With PBEsol+DMFT, we obtain for SrCo5P2 [#71] a calculated E_gap of 0.00 eV.
Calculations on a (11-20) slab of YNi2Cu [#166] (6.1 Å film) with SOGGA yield a calculated E_gap of 0.00 eV.
Calculations on the (010) surface of NaPSe3 [C2/m] (15.3 Å film) with PBEsol yield a calculated E_gap of 1.07 eV.
With HSE12+SOC, we obtain for a (100) slab of BaAlSiF [#129] (12.6 Å film) a calculated E_gap of 0.41 eV.
With HISS, we obtain for a (100) slab of Ti5WZn2 [#139] (6.8 Å film) a calculated E_gap of 0.00 eV.
With MS-PBEl, we obtain for La3YO6 [#8] a calculated E_gap of 4.27 eV.
With BEEF-vdW, we obtain for a (110) slab of MoMn2Ga [#225] (4.1 Å film) (remark: doubtful) a calculated E_gap of 0.00 eV.
With AM05, we obtain for V7Ge [#139] a calculated E_gap of 0.00 eV.
Calculations on the (0001) surface of Pt7Pd2 [P-31m] (6.8 Å film) with HSE06 yield a calculated E_gap of 0.00 eV.
With PBEsol, we obtain for a (110) slab of TiNiCuAl [#216] (10.4 Å film) a calculated E_gap of 0.00 eV.
As measured, bulk ZnSe0.5Te0.5 (alloy, F-43m) has a band gap of 2.3 eV. With HSE06, we obtain for a (010) slab of Zn2SeTe [#8] (6.2 Å film) a calculated E_gap of 2.68 eV.
Calculations on Rh6Ni5Pt3 [#38] with PBEsol yield a calculated E_gap of 0.00 eV.
Calculations on Y5IrZn4 [#123] with LDA yield a calculated E_gap of 0.00 eV.
In experiments on Ga2AlN3 (alloy, P63mc), the band gap is 4.09 eV (film, photoluminescence peak). Calculations on a (110) slab of Ga2AlN3 [#20] (4.2 Å film) with r2SCAN yield a calculated E_gap of 0.00 eV.
Calculations on Sn5GeN8 [#166] with HSE06 yield a calculated E_gap of 1.47 eV.
With rVV10, we obtain for Hf3Se2 [#139] a calculated E_gap of 0.00 eV.
With rVV10, we obtain for a sheet of YTeBr [Pmmn] (2 layers) a calculated E_gap of 1.27 eV.
Calculations on Ni2AuCu [I-4m2] with PBEsol+DMFT yield a calculated E_gap of 0.00 eV.
Calculations on Sc4RuAg3 [#123] with PBEsol yield a calculated E_gap of 0.00 eV.
With r2SCAN+rVV10, we obtain for a (110) slab of HfTi4C5 [#139] (6.6 Å film) a calculated E_gap of 0.00 eV.
With HSE06, we obtain for Cs2RbCr3Se6 [#8] a calculated E_gap of 1.70 eV.
With v2-sregTM, we obtain for a (10-10) slab of Y3IrAu2In3 [#189] (19.8 Å film) a calculated E_gap of 0.00 eV.
Calculations on a (11-20) slab of Hf2ZrNbN4 [#187] (4.6 Å film) with PBEsol yield a calculated E_gap of 0.00 eV.
With HSE06, we obtain for a (101) slab of Ta3IrRh2 [#123] (8.3 Å film) a calculated E_gap of 0.00 eV.